Benchmark for C12H20 (P-1)

### Volume
| source | value | notes |
|---|---|---|
| r²SCAN+rVV10 | 7.16 Å³/atom | calculated |
| expt. | 7.89 Å³/atom | 2 K, diffraction |
| expt. | 7.64 Å³/atom | 150 K, diffraction |